Computed values

rhombohedral ordered Mo₀.₅W₁.₅O₃ [R3] / HSE06 / average volume per atom: 10.4 Å3/atom
hexagonal FrS₂Sc [P6₃/mmc], constrained to the FrScSe₂ lattice / DD-PBE0 / calculated direct gap Eg,dir: 2.991 eV
LaNbGe [P4/nmm] / PBEsol / average volume per atom: 22.6 Å3/atom
FeCu4S4 [I-42m], +2% uniaxial strain along [001] / PBEsol / lowest zone-center optical phonon frequency (negative if imaginary): 85.67 1/cm
Ti3Co2Ag3 [P-62m] / PBEsol / lowest zone-center optical phonon frequency (negative if imaginary): 77.96 1/cm
trigonal GeSSn₂Te₂ [P3m1] / LDA / orientationally averaged effective hole mass (harmonic average): 0.274 m_e
lonsdaleite (carbon) [P6₃/mmc] / PBEsol / average volume per atom: 5.6 Å3/atom; vs measured: volume 5.66 Å³/atom (diffraction)
orthorhombic K₂PtSe₂ [Immm], under +0.75% shear between [100] and [010] / HSE06 / calculated band gap: 1.99 eV
orthorhombic C₃Ca₂ [Pnnm] / r²SCAN / orientationally averaged effective hole mass (harmonic average): 1.380 m_e / ω_max(Γ) of the simulation cell: 1686 1/cm
orthorhombic distrontium copper trioxide [Immm], uniaxially strained by -1% along [001] / PBEsol+DMFT (remark: doubtful: the run may have ended in a false, metastable or unconverged electronic or spin state) / largest paramagnetic-state d-shell local moment at long times: 0.127 Bohr magnetons / mass enhancement factor: 1.562
BaSnBiTaO6 [Cm] / PBEsol / bulk modulus B0: 87 GPa
tetragonal InLi₂Pt [P4/mmm] / HSE06 / electronic density of states near the Fermi level (within about 0.2 eV): 0.311 states/eV per atom / average Fermi velocity: 8.885 10⁵ m/s
1T-vanadium(IV) sulfide [P3̄m1], uniaxially strained by -1.2% along [112̄0] / LDA / electronic density of states near the Fermi level (within about 0.2 eV): 0.634 states/eV per atom / average Fermi velocity: 3.694 10⁵ m/s / largest on-site spin moment: 0.000 Bohr magnetons / E_strain: 1.446 meV per atom / uniaxial tensile stress (negative in compression): -2.425 GPa
cubic IrTa₃ [Pm3̄n], constrained to the Mo₃Ir lattice / BEEF-vdW / lowest zone-center optical phonon frequency (negative if imaginary): 108.3 1/cm
orthorhombic H₄PdSr [Immm], under +3% shear between [001] and [100] / vdW-DF2 / lowest zone-center optical phonon frequency (negative if imaginary): 91.53 1/cm
rutile SnO2 [P42/mnm], +3.6% biaxial strain in the (110) plane / r²SCAN / strain perpendicular to the (110) plane: -1.301 %
trigonal F₆LiRbZn [P312] / TASK (remark: doubtful: a missing or small moment may come from starting with too little spin, or none) / calculated band gap: 0.00 eV
rhombohedral Ba₂H₃In₃Sn₃Sr [R3] / HSE06 / ω_max(Γ) of the simulation cell: 1103 1/cm / BaInSnH–SrInSnH mixing energy (P3m1 endmembers as reference): 0.088 meV per atom
orthorhombic ordered Zn₀.₅Hg₀.₅S [Pmn2₁], +1.5% (001) biaxial strain / HSE06 / maximum distance from Zn to its first-shell neighbors: 2.420 angstrom
hexagonal Ge₂Mo₃SiV₃ [P6̄2m] / PBEsol / average volume per atom: 14.2 Å3/atom
orthorhombic Cl₄CsKPd [Pmmm], +3% (001) biaxial strain / PBEsol / static dielectric constant κ: 5.8
hexagonal ordered Ge₀.₇₅Si₀.₂₅ [P6̄m2] / HSE06 / calculated band gap: 0.79 eV
monoclinic GeS₃SeSn [Pm] / r2SCAN+D3(BJ) / calculated direct gap Eg,dir: 0.844 eV
tetragonal As₂Ge₂HfZr [P4mm] / MACE-MPA-0 (machine-learned potential) / formation enthalpy: -0.73 eV/atom